| Formula | Space group | System | lab value | Theory | Cell volume per atom [Å³ per atom] |
|---|---|---|---|---|---|
| Cd<sub>2</sub>SnO<sub>4</sub> (cadmium orthostannate) | Pbam | - | volume = 12.51 Å³/atom (diffraction) | PET-OMAD-S (machine-learned potential) | 12.7 |
| cubic rhenium trioxide | Pm-3m | pressure: 12 GPa | ReO3 (Pm-3m) at ambient pressure: volume = 13.02 Å³/atom (diffraction) | PET-OMAD-S (machine-learned potential) | 12.6 |